Computed values

DFT-r2SCAN run on Nb4GaC3(10-10) surface (P6_3/mmc, hexagonal) finished: work function = 3.82 eV
r²SCAN+rVV10 run on LiVMoO6 (Cm) finished: energy of formation = -2.35 eV per atom
DFT-r2SCAN run on Li4Bi2O5 (P-1) finished: net moment = 0.00 μB per atom
r²SCAN+rVV10 run on Cd3Zn2Se4S (Imm2, orthorhombic) finished: binding energy of a hydrogen-like donor = 18.2 meV, orbital radius of a hydrogen-like donor = 41.2 Å, static permittivity that screens a point charge = 9.6
HSE06, as a correction to r²SCAN+rVV10 run on PbSeO3(001) surface (P2_1/m, monoclinic) finished: ionisation energy by HSE06 = 6.07 eV, electron affinity by HSE06 = 2.04 eV
DFT-r2SCAN run on Co3PbSn5(10-1) surface (C2/m, monoclinic) finished: surface energy = 0.86 J/m²
DFT-r2SCAN run on HfSiO4(100) surface (I4_1/amd, tetragonal) finished: semilocal electron affinity = 2.32 eV, semilocal ionisation energy = 8.32 eV
DFT-r2SCAN run on NiGe2 (I4/mcm, tetragonal) finished: density = 7.88 g/cm³, cohesive energy = 4.12 eV/atom, states at Fermi level = 0.46 per eV per atom
DFT-PBEsol run on NbS(21-31) surface (P-6m2, hexagonal) finished: surface energy = 1.24 J/m²
DFT-r2SCAN run on fcc Fe (Fm-3m) finished: largest atomic moment = 2.93 μB, magnetisation = 2.70 T, size of the spin polarisation at Fermi level = 65 %, lead of parallel spins over the best other order = 296 meV per magnetic atom [experimental value: ordered moment = 0.7 μB (γ (fcc), for Fe, approximate, metastable γ-Fe at low temperature); Fe (fcc, Fm-3m): saturation moment per atom = 2.5 μB (film, metastable fcc, epitaxial, high-spin, lattice constant 3.65 A)]
r²SCAN+U run on Ba2V2O7 (P-1) finished: bulk modulus = 47 GPa
r²SCAN+rVV10 run on BaCuAs2(001) surface (Cmcm, orthorhombic) finished: work function = 3.60 eV
DFT-HSE06 run on CuGaTeSe (I212121) finished: theoretical least direct gap = 1.23 eV, theoretical band gap with spin-orbit coupling = 1.05 eV [experimental value: CuGaTeSe (I-42d): band gap = 1.4 eV (film, optical transmittance and reflectance), band gap = 1.5 eV (film, optical transmittance and reflectance)]
r²SCANh run on AgZn7In16O32 (P-43m, cubic) finished: theoretical band gap = 0.89 eV
the study of adsorption in BEEF-vdW (on RPBE's structures) run on Ir2Si (Pnma), (013) surface finished: spread of the adsorption energy of O over BEEF-vdW's ensemble = 0.17 eV, spread of the adsorption energy of CO over BEEF-vdW's ensemble = 0.12 eV, spread of the adsorption energy of O less that of CO over BEEF-vdW's ensemble = 0.19 eV
DFT-r2SCAN run on Zr5Si2Sb2 (Cmce), (100) surface finished: surface energy = 0.80 J/m²
DFT-r2SCAN run on Cr2GeC MAX phase(0001) surface (P6_3/mmc, hexagonal) finished: surface energy = 1.78 J/m²
r²SCAN+rVV10 run on AuHg4I2 (I4/mmm, tetragonal) finished: energy of formation = -0.13 eV per atom
r²SCAN, against HSE06's band edges run on moganite (SiO2) (C2/c, monoclinic), beryllium interstitial finished: defect's donor level, below the conduction-band bottom = 2.61 eV, defect's deepest level, from the nearer band edge = 2.61 eV
DFT-r2SCAN run on Zr5CuIn3 (P-62m, hexagonal) finished: energy of formation = -0.33 eV per atom
r²SCAN+rVV10 run on Rb2W(O2)4 (P21/c) finished: bulk modulus = 29 GPa
DFT-r2SCAN run on CaPbSnO3(102) surface (Pnma, orthorhombic) finished: surface energy = 0.50 J/m²
r²SCAN+rVV10 run on MnGe2Te4(0001) surface (R-3m, rhombohedral) finished: work function = 4.83 eV
r²SCAN+rVV10 run on CaPbCl4 (C2/m) finished: net moment = 0.00 μB per atom
DFT-HSE06 run on Mg2CdZnSe4 (I-42m, tetragonal) finished: volume = 26.1 Å³ per atom
DFT-r2SCAN run on SrAu2Zn9(100) surface (I4_1/amd, tetragonal) finished: surface energy = 1.05 J/m²
DFT-r2SCAN run on Hf2PbC MAX phase finished: shear modulus = 82 GPa, Young's modulus = 205 GPa
DFT-PBEsol run on TiTa8 (I4/mmm, tetragonal) finished: energy of formation = 0.02 eV per atom
DFT-r2SCAN run on Hf11N12 (P-1, triclinic), P in dilute solid solution finished: heat of solution of P on N's site = 1.17 eV, heat of solution of P on N's site at saturation = 1.97 eV, change of volume by one atom of P on N's site = 10.0 Å³
DFT-r2SCAN run on rocksalt LaSe (Fm-3m, cubic), neutral lanthanum vacancy, La-rich finished: defect formation energy = 1.98 eV
DFT-r2SCAN run on Ca16IrSi7O32 (Cm, monoclinic) finished: energy of formation = -3.15 eV per atom
a search for surface states (r²SCAN) run on zincblende AlP (F-43m, cubic) finished: theoretical reach of empty surface states into the gap = 0.41 eV, theoretical reach of filled surface states into the gap = 0.00 eV, theoretical part of the gap that surface states fill = 0.41 eV